Simulation summary

At the r2SCAN+D4 level, Y4Lu6Te15 in C2/m, #12 shows a shear modulus of 17 GPa and a Young's modulus of 43 GPa. At the r²SCAN level, Ni2Zr5Sb in I4/mcm, #140 shows a shear modulus of 36 GPa and a Young's modulus of 98 GPa. According to r2SCAN+rVV10, Sn2HgNa2F12 in R-3, #148 has a shear modulus of 18 GPa and a Young's modulus of 45 GPa. According to r2SCAN+rVV10, Al6GeTcSi16O48 in P1, #1 has a shear modulus of 39 GPa and a Young's modulus of 95 GPa. According to r²SCAN, γ-silicon nitride has a shear modulus of 274 GPa and a Young's modulus of 640 GPa. As measured, it has a shear modulus of 148 GPa (γ, spinel, nanoindentation) and a Young's modulus of 583.8 GPa (cubic spinel (gamma), ceramic, Brillouin scattering). At the r²SCAN level, CaGdLuO4 in Pnma shows a shear modulus of 67 GPa and a Young's modulus of 169 GPa. At the r²SCAN level, Zn23Pd3 in R3m, #160 shows a shear modulus of 35 GPa and a Young's modulus of 95 GPa. At the r²SCAN level, In21Li17O40 in Cm, #8 shows a shear modulus of 59 GPa and a Young's modulus of 150 GPa. According to r2SCAN+rVV10, Zn9Se8Cl2 in P4_2/nmc, #137 has a shear modulus of 24 GPa and a Young's modulus of 62 GPa. At the r2SCAN+rVV10 level, CrAgCs2Te4 in Fddd, #70 shows a shear modulus of 6 GPa and a Young's modulus of 16 GPa. According to r²SCAN, inverse spinel magnesium indium oxide in Imma, #74 has a shear modulus of 59 GPa and a Young's modulus of 156 GPa. At the r²SCAN level, TaMoO4 in I41md shows a shear modulus of 81 GPa and a Young's modulus of 218 GPa. At the r²SCAN level, SnPtCoMn in Pmmn, #59 shows a shear modulus of 64 GPa and a Young's modulus of 169 GPa. At the r²SCAN level, Ti3Nb2N6 in P-3m1 shows a shear modulus of 190 GPa and a Young's modulus of 472 GPa. According to r²SCAN, Au4YLi2 in I4/mmm, #139 has a shear modulus of 24 GPa and a Young's modulus of 66 GPa. At the r²SCAN level, CoFeSi2 in P2_1, #4 shows a shear modulus of 145 GPa and a Young's modulus of 361 GPa.